V₅WN₃ (No. 156); PBEsol; formation energy -0.85 eV/atom
Cu₂BaO₂ (No. 141); r²SCAN; volume 16.5 Å³/atom [experiment: volume 16.48 Å³/atom (diffraction)]